Calculated properties

t-HfO₂, at 6 GPa by DFT-LDA => calculated band-gap energy 4.44 eV; vs observed: HfO2 (phase not stated): band gap = 6.0 eV (gate dielectric)
GaAlAsSb in P3m1 by GW (G0W0@PBE) => calculated band-gap energy 0.83 eV
HfZrTi2O8 in C2/m, -1% biaxial strain in the (100) plane by r2SCAN meta-GGA => calculated band-gap energy 2.54 eV
BN in Fmm2, at 4 GPa by r²SCAN+rVV10 => calculated band-gap energy 3.42 eV; vs observed: BN (hexagonal, P63/mmc) at ambient pressure: band gap = 6.4 eV (approximate)
cubic Ba₂BiTaO₆ by DFT (PBE) => calculated band-gap energy 2.56 eV; vs observed: Ba2BiTaO6 (R-3): band gap = 3.2 eV (film, 40 nm, optical absorption)
BaTiO2S in Pmm2, -1.6% biaxial strain in the (010) plane by DFT (PBE) => calculated band-gap energy 1.47 eV
Ge₂Sc₂Te₅ in P-3m1 by HSE06 hybrid DFT => calculated band-gap energy 1.04 eV
La₂ScAlO₆ in P4/mmm by DFT (PBEsol) => calculated band-gap energy 2.85 eV
Ga4As3P in P-43m by SCAN => calculated band-gap energy 1.03 eV; vs observed: Ga4As3P (alloy, F-43m): band gap = 1.72 eV (film, photoluminescence)
TaFeGe in P-62m, spins alternating (0001) planes by r²SCAN+rVV10 => calculated band-gap energy 0.00 eV
Cd₄SSeTe₂ in Pm, at 1 GPa by HSE06@PBE => calculated band-gap energy 0.80 eV
GeSn₃Si₂N₈ in C2 by HSE06@PBE => calculated band-gap energy 2.35 eV
WMoSeTe₃, 2D sheet by HSE06 hybrid DFT => calculated band-gap energy 1.55 eV
In₅AlP₆ in Pm, -0.5% biaxial strain in the (001) plane by DFT-LDA => calculated band-gap energy 0.54 eV
Sb₂SeTe₂, 2D sheet, +1% uniaxial strain along a shortest lattice vector by HSE06@PBE => calculated band-gap energy 0.93 eV
Sn₄Se₅S₃ in Cm, +2% biaxial strain in the (010) plane by HSE06@PBE => calculated band-gap energy 0.97 eV
Ti2Si3C5 in R3m by r2SCAN meta-GGA => calculated band-gap energy 0.98 eV
NbWS₄ in Cm, -1.2% biaxial strain in the (100) plane by GFN1-xTB (tight binding) => calculated band-gap energy 0.00 eV
Cu3Au-type Ni₃Pt by AM05 => calculated band-gap energy 0.00 eV
VTaSe₄ in P-6m2, +0.8% biaxial strain in the (0001) plane by PBE+D3(BJ) => calculated band-gap energy 0.00 eV
TaNbS₈ in P422 by MS2 => calculated band-gap energy 0.00 eV
Sb2S3 in C2/m, -4.5% uniaxial strain along [100], other dimensions held by revPBE+D3(BJ) (remark: doubtful: the k-points may have missed a band edge, or a crossing of bands) => calculated band-gap energy 0.42 eV; vs observed: unstrained Sb2S3 (orthorhombic stibnite, Pnma): band gap = 1.7 eV (single crystal, optical absorption)
HfSnSi₂O₈ in I-4m2, +1% biaxial strain in the (110) plane by DFT-LDA => calculated band-gap energy 2.72 eV
LaPb2TaO6 in R-3, +3.6% shear strain between [11-20] and [0001] by HSE06@PBE => calculated band-gap energy 3.89 eV
RhNiAl2 in P4/mmm, +2.4% uniaxial strain along [001] by DFT (PBEsol) => calculated band-gap energy 0.00 eV
MoSe₂, 2D sheet by HSE06 hybrid DFT => calculated band-gap energy 2.06 eV
GaAl₂AsSb₂ in Pm, +1.5% shear strain between [010] and [100] by GW (G0W0@PBEsol) => calculated band-gap energy 0.98 eV
Ge₄SSeTe₂ in Pm, -1.6% biaxial strain in the (001) plane by HSE06 hybrid DFT => calculated band-gap energy 0.51 eV
Ta₂WC₃ in Cmcm by DFT (PBE) => calculated band-gap energy 0.00 eV
rhombohedral WS₂ by HSE06@PBE => calculated band-gap energy 1.38 eV; vs observed: optical gap = 2.07 eV (3R)
LaInSTe in R3m by DFT (PBEsol) => calculated band-gap energy 0.78 eV
TaTiN₂ in P4/mmm by DFT (PBE) => calculated band-gap energy 0.00 eV